Calculated properties

delta-WN (P-6m2, No. 187) / OFR2 / volume: 10 Å³/atom [observed: volume = 10.23 Å³/atom (diffraction)]
Co4As4SeS3 (R3, No. 146) / PBE0-1/3 / volume: 15 Å³/atom
BaSr2CdTe4 (P2/m, No. 10) / rMS-RPBEl / volume: 39 Å³/atom
TaZrCN (P63mc, No. 186) / r2SCAN+SOC / volume: 12 Å³/atom
BaSrMo2O8 (Pm, No. 6) / PET-OMAD-S (machine-learned potential) / volume: 16 Å³/atom
CdMg2S3 (I-4m2, No. 119) / DFT-LDA / volume: 22 Å³/atom
AgTlGeF6 (P312) / SevenNet-0 (machine-learned potential) / volume: 19 Å³/atom
CsHHfF6 (P1, No. 1) / HSE / volume: 20 Å³/atom
Ga2AlNP2 (P3m1, No. 156), +3% equibiaxial strain in (0001) / PBEsol+D3 / volume: 18 Å³/atom
SiSn (P-6m2, No. 187), -1% equibiaxial strain in (0001) / GGA-PBEsol / volume: 26 Å³/atom
InGa4As5 (Imm2, No. 44) / PET-OMat-S (machine-learned potential) / volume: 25 Å³/atom
SiSe (P-1, No. 2) / rVV10 / volume: 26 Å³/atom
Cs2TiF4Cl2 (C2/m), at 1 GPa / HISS / volume: 23 Å³/atom
TiF (R-3m), -1% biaxial strain in the (0001) plane / rVV10 / volume: 13 Å³/atom
BaZnOS (P63mc, No. 186) / SCAN+rVV10 / volume: 21 Å³/atom [observed: BaZnOS (Cmcm): volume = 19.47 Å³/atom (240 K, diffraction)]
L12 ZnPt3 / MACE-MPA-0 (machine-learned potential) / volume: 15 Å³/atom [observed: volume = 14.75 Å³/atom (diffraction)]
GaAl2Sb3 (Cmc21) / PET-MAD-S 1.6 (machine-learned potential) / volume: 29 Å³/atom
CoCu5 (Cmmm, No. 65) / EAM (force field) / volume: 12 Å³/atom
Ge3As4 (I-43d, No. 220) / GGA-PBEsol / volume: 22 Å³/atom
RbCa2Cl5 (Immm, No. 71), at 4.5 GPa / DFT-LDA / volume: 23 Å³/atom
LiFeF6 (R-3, No. 148) / GGA-PBEsol / volume: 12 Å³/atom
rock-salt InP, +0.5% equibiaxial strain in (110) / GGA-PBEsol / volume: 20 Å³/atom [observed: unstrained InP (F-43m): volume = 25.27 Å³/atom (diffraction)]
CrB-type NbB / GGA-PBEsol / volume: 11 Å³/atom [observed: volume = 11.39 Å³/atom (diffraction)]
NaSr2CsCl6 (R3, No. 146) / r²SCAN / volume: 33 Å³/atom
stannite-type Cu2HgSnSe4 / r²SCAN / volume: 25 Å³/atom [observed: volume = 24.25 Å³/atom (diffraction)]
Li2BaSe2 (P-3m1, No. 164) / r2SCAN+rVV10 / volume: 25 Å³/atom
Cs2SrF4 (I4/mmm, No. 139), +1% equibiaxial strain in (001) / HISS+SOC / volume: 24 Å³/atom
HfZr3O8 (C222, No. 21) / WC / volume: 14 Å³/atom
AgIBr6 (Fm-3m) / r²SCAN / volume: 40 Å³/atom
NiAs-type MgO (P63/mmc, No. 194) / r²SCAN / volume: 10 Å³/atom [observed: MgO (Fm-3m): volume = 9.35 Å³/atom (300 K, diffraction)]
CaCuIn2 (Cmcm, No. 63) / HSE / volume: 23 Å³/atom [observed: volume = 22.09 Å³/atom (diffraction)]
KN3 (R-3m) / GGA-PBEsol / volume: 20 Å³/atom [observed: KN3 (I4/mcm): volume = 16.62 Å³/atom (diffraction)]